Simulation summary

compound & symmetry & system & theory & result & measured \\
\hline
hexagonal YHBrI & P6_3mc & +2% [0001] uniaxial strain, lateral dimensions fixed & LDA & calculated lowest direct band-gap energy E_dir 3.174 eV & - \\
BaSrH3I & C2/m & on the lattice of BaSrH3Br & HISS+SOC & calculated lowest direct band-gap energy E_dir 3.450 eV & - \\
cubic lead(II) titanate & Pm-3m & cell parameters taken from PbWO3 & HSE12 & calculated lowest direct band-gap energy E_dir 3.174 eV & - \\
rhombohedral indium gallium zinc oxide & R3m & - & TASK & calculated lowest direct band-gap energy E_dir 2.692 eV & InGaZnO4 (R-3m): band gap = 3.27 eV (powder, optical gap) \\
monoclinic VTaMgO2F8 & Cm & - & BEEF-vdW & calculated lowest direct band-gap energy E_dir 2.077 eV & - \\
tetragonal BiBaO2Cl & I4mm & - & B3PW91 & calculated lowest direct band-gap energy E_dir 3.951 eV & BiBaO2Cl (Cmcm): band gap = 3.71 eV (powder, UV-vis diffuse reflectance) \\
cubic AlB3N4 & P-43m & -1% uniaxial strain parallel to [110] & DD-RSH-CAM & calculated lowest direct band-gap energy E_dir 5.733 eV & - \\
B2 magnesium monoxide & - & - & BLYP & calculated lowest direct band-gap energy E_dir 3.373 eV & MgO (rock-salt, Fm-3m): band gap = 8.0 eV (approximate value) \\
tetragonal sodium sulfhydrate & I4/m & -2.4% (001) biaxial strain & GW (G0W0@r²SCAN) & calculated lowest direct band-gap energy E_dir 5.021 eV & - \\
CsTlSiCl5Br & Imm2 & - & r²SCANh & calculated lowest direct band-gap energy E_dir 3.994 eV & - \\
orthorhombic ordered Cd0.5Hg0.5S & Pmc2_1 & - & HSE03 & calculated lowest direct band-gap energy E_dir 1.091 eV & - \\
monoclinic Y4MgSe7 & Cm & +3% uniaxial strain parallel to [010] & HSE06 & calculated lowest direct band-gap energy E_dir 1.963 eV & - \\
orthorhombic AlGa3N2P2 & Cmm2 & - & mBJ & calculated lowest direct band-gap energy E_dir 0.519 eV & - \\
rhombohedral ScTlF6 & R-3 & +3.6% uniaxial strain parallel to [0001] & r2SCAN & calculated lowest direct band-gap energy E_dir 4.757 eV & - \\
monoclinic barium metastannate & C2/m & - & HSE06 & calculated lowest direct band-gap energy E_dir 4.002 eV & BaSnO3 (cubic perovskite, Pm-3m): smallest direct gap = 3.57 eV (single crystal, 300 K, STEM-EELS) \\
chalcopyrite MgGeSb2 & - & - & r2SCAN & calculated lowest direct band-gap energy E_dir 0.662 eV & - \\
BaMn2Bi2 & I4/mmm & at 2 GPa & BEEF-vdW & calculated lowest direct band-gap energy E_dir 0.399 eV & - \\
Cd2GeSiAs4 & I-4 & - & HSE06 & calculated lowest direct band-gap energy E_dir 0.918 eV; hole effective mass mh* harmonically averaged over directions 0.132 m_0 & - \\
SrTiNb2O8 & C2/m & - & HSE12s & calculated lowest direct band-gap energy E_dir 4.949 eV; GH 32.66 GPa; Young's modulus (Voigt–Reuss–Hill average) 82.53 GPa; polycrystalline Poisson's ratio ν (Hill average) 0.263; longitudinal sound speed in the polycrystalline material 5.064 km/s; shear sound speed (polycrystalline) 2.870 km/s & - \\
tetragonal ordered Sn0.5Si0.5Se2 & I-4 & - & HSE06 & calculated lowest direct band-gap energy E_dir 2.623 eV & - \\
rhombohedral BeRb2Cs2AsP & R3m & - & DD-r²SCANH & calculated lowest direct band-gap energy E_dir 2.356 eV & - \\
monoclinic bismuth thioiodide & C2/m & - & rVV10 & calculated lowest direct band-gap energy E_dir 1.284 eV & BiSI (Pnma): smallest direct gap = 1.63 eV (room-temperature photoluminescence peak) \\
orthorhombic CuYCaSe3 & Cmcm & - & r2SCAN & calculated lowest direct band-gap energy E_dir 1.521 eV & - \\
alpha-copper indium selenide & - & - & B1WC & calculated lowest direct band-gap energy E_dir 0.731 eV & band gap = 1.04 eV (chalcopyrite, 300 K) \\
rhombohedral Al2InScN4 & R-3m & -1.2% (0001) biaxial strain & v2-sregTM & calculated lowest direct band-gap energy E_dir 2.413 eV & - \\
Cs2SnHgBr6 & R-3 & +3.6% biaxial strain in the (0001) plane, other dimensions held & HISS & calculated lowest direct band-gap energy E_dir 2.065 eV & - \\
AlB2N3 & P3m1 & +0.5% uniaxial strain along [11-20] & M06-2X & calculated lowest direct band-gap energy E_dir 8.777 eV & - \\
orthorhombic TlRb2I3 & Immm & biaxially strained by +1.5% in the (001) plane, cell otherwise fixed & r2SCAN & calculated lowest direct band-gap energy E_dir 3.840 eV & - \\
trigonal Hf2ZrSSe5 & P3m1 & P = 0.5 GPa & optB88-vdW & calculated lowest direct band-gap energy E_dir 0.922 eV & - \\
tetragonal In4C2SSe & I-4 & - & HSE06 & calculated lowest direct band-gap energy E_dir 1.309 eV; hole effective mass mh* harmonically averaged over directions 0.223 m_0 & - \\
trigonal lithium indium ditelluride & P3m1 & - & PBEsol & calculated lowest direct band-gap energy E_dir 0.943 eV & LiInTe2 (tetragonal, I-42d): band gap = 1.5 eV (direct) \\
rhombohedral Ga4In3P4As3 & R3m & - & HSE06 & calculated lowest direct band-gap energy E_dir 0.913 eV & - \\